Computed values

A neutral N vacancy (site 2 of 4) in α-Si3N4 [P31c] (28-atom cell) was studied in DFT-PBEsol, where its calculated widest gap near the Fermi level equals 2.437 eV and its calculated gap between filled and empty levels equals 0.000 eV. When undoped Si3N4 (P31c) is measured, the optical gap is 5.6 eV (powder, diffuse reflectance edge).
Within DFT-PBEsol, the ZrO2 (100) surface [P42/nmc, tetragonal] (9.1 Å slab) is found to have an electron affinity of 2.22 eV. Measurements on ZrO2 (phase not stated) find an electron affinity of 2.5 eV.
the ordered Hf0.5Zr0.5N (11-20) surface [P-6m2, hexagonal] (9.5 Å slab) was studied in SevenNet-l3i5 (machine-learned potential), where its surface energy equals 1.97 J/m².
Within MACE-MPA-0 (machine-learned potential), hcp Al [P63/mmc] is found to have a volume of 16.5 Å³ per atom. As measured, Al (Fm-3m) has a volume of 16.41 Å³/atom (diffraction).
An ultrathin sheet of monoclinic GaTe [C2/m, monoclinic] (number of layers: 2) was studied in SevenNet-l3i5+D3(BJ) (machine-learned potential), where its cleavage energy equals 0.33 J/m².
NaScNCl [R3m, rhombohedral] was studied in DFT-PBEsol, where its shear modulus (Hill average) equals 44.79 GPa, its Young's modulus (Hill average) equals 111.2 GPa, its elastic constant C11 equals 172.2 GPa, its elastic constant C12 equals 54.64 GPa, its elastic constant C13 equals 25.33 GPa and its elastic constant C33 equals 111.9 GPa.
Within r2SCAN+rVV10, Te [P4/mmm, tetragonal] is found to have a density of states within about 0.4 eV of the Fermi level of 0.559 states/eV per atom.
Within DFT-PBE, the B3 AlP (110) surface (11.7 Å slab) is found to have an ionization potential of 5.73 eV.
Within DFT-PBE, Na2MnCl4 [Pbam, orthorhombic] is found to have a volume of 23.2 Å³ per atom. Experiment gives Na2MnCl4 (Pbam) a volume of 22.66 Å³/atom (diffraction).
The (100) surface of Sr2ZrTiO6 [I4/m] (5.6 Å film) was studied in DFT-PBEsol, where its mean distance to the nearest neighbour equals 2.004 Å, its distance between the film's outermost nuclei equals 4.773 Å and its shortest distance between two atoms equals 1.770 Å.
An ultrathin sheet of CdGeI6 [P312, trigonal] (number of layers: 4) was studied in PBE+D3(BJ) (remark: doubtful), where its density of states within about 0.2 eV of the Fermi level equals 0.400 states/eV per atom.
A bismuth-on-hafnium substitution (Bi_{Hf}) in HfSnS4 [P-3m1, trigonal] (1 of 4 replaced) was studied in r2SCAN+rVV10, where its lattice constant a equals 3.683 Å and its mean distance from the doped site to its 6 nearest neighbours equals 2.681 Å.
the rutile HfO2 (110) surface (13.8 Å slab) was studied in DFT-PBE, where its calculated band gap equals 3.74 eV. Experimentally, bulk HfO2 (phase not stated) has a band gap of 5.5 eV (approximate).
Within TPSS, a manganese-on-cobalt substitution (Mn_{Co}) in ordered Ta0.5Nb0.5Co2 [F-43m, cubic] (1 of 16 replaced) (remark: doubtful) is found to have a net spin moment of the cell of 6.626 μB.
The (100) surface of Mg5Zn2O7 [C2/m] (9.4 Å film) was studied in PBE+D3, where its ionization potential equals 4.57 eV.
Within DFT-PBEsol, Pr [P63/mmc, hexagonal] is found to have a lattice constant a of 3.106 Å, a lattice constant c of 5.475 Å, a density of 10.23 g/cm³, a mean distance to the nearest neighbour of 3.106 Å and a shortest distance between two atoms of 3.106 Å. Experiment gives Pr (hex, P63/mmc) a density of 6.78 g/cm³.
Within DFT (LDA), a neutral Zr vacancy in ZrMoN2 [P-6m2] (32-atom cell) is found to have a density of states within about 0.4 eV of the Fermi level of 0.494 states/eV per atom.
Within DFT-PBEsol, an indium-on-copper substitution (In_{Cu}) in Cu2Al3 [P-3m1, trigonal] (1 of 12 replaced) is found to have a substitution energy of 2.57 eV.
the rock-salt PbSe (110) surface [Fm-3m, cubic] (8.8 Å slab) was studied in DFT (r2SCAN), where its mean distance to the nearest neighbour equals 2.858 Å, its distance between the film's outermost nuclei equals 6.526 Å and its shortest distance between two atoms equals 2.853 Å.
K2MnS2 [Ibam, orthorhombic] was studied in DFT (r2SCAN) (remark: not the ground state), where its largest spin moment on one atom equals 4.205 μB. Experiment gives K2MnS2 (Ibam) an ordered moment of 2.279 μB (orthorhombic K2MnS2 type, single crystal, for Mn, 4 K, single-crystal neutron diffraction).
the ordered MgTe0.25Se0.75 (11-20) surface [R3m, rhombohedral] (10.8 Å slab) was studied in DFT-PBE, where its surface energy equals 0.37 J/m².
the ordered In0.5Ga0.5As (11-20) surface [R3m, rhombohedral] (10.6 Å slab) was studied in DFT-PBE, where its calculated band gap equals 0.71 eV. As measured, bulk In0.5Ga0.5As (alloy, F-43m) has a band gap of 0.75 eV.
Within DFT-PBE, ordered Hf0.5Ti0.5VO4 [Pm, monoclinic] is found to have a largest spin moment on one atom of 0.703 μB and an energy of mixing from TiVO4 and HfVO4 in the P21/m structure of 5.971 meV/atom.
Cl substituting for N (site 3 of 3) in Zr6CN3 [R3] (1 in 12) was studied in DFT-PBE, where its substitution energy equals 2.24 eV.
The (10-10) surface of wurtzite AlAs [P63mc] (14.0 Å film) was studied in PET-OMat-S (machine-learned potential), where its surface energy equals 0.64 J/m².
ordered Sc0.8In0.2N [I4/mmm, tetragonal] was studied in PET-OMat-S+D3(BJ) (machine-learned potential), where its volume equals 11.5 Å³ per atom.
Within DFT-PBEsol, ordered Mg0.5Cd0.5B2H8 [Cmm2, orthorhombic] is found to have a mean electron mass of 0.55 electron masses.
Within PBE+D3, a neutral silicon-on-germanium antisite (Si_{Ge}) in Si2CGe [R3m, rhombohedral] (simulation box of 28 atoms) is found to have a density of states within about 0.4 eV of the Fermi level of 0.209 states/eV per atom.
A thin (10-10)-oriented layer of BaTaS3 (thickness: approx. 12 Å) was studied in LDA+SOC, where its work function equals 3.38 eV.
Within DFT (LDA), an ultrathin sheet of ordered Mg0.5Zn0.5I2 [P2/m, monoclinic] (number of layers: 2) is found to have a calculated smallest direct gap of 2.115 eV.
Within DFT-PBE, a neutral arsenic vacancy defect (v_{As}) in GeAs [I4mm, tetragonal] (As-rich environment, 32 atoms per supercell) is found to have a defect formation energy of 0.97 eV.
Hf7TaC5 [Cm, monoclinic] was studied in DFT-PBE, where its density of states within about 0.4 eV of the Fermi level equals 0.361 states/eV per atom.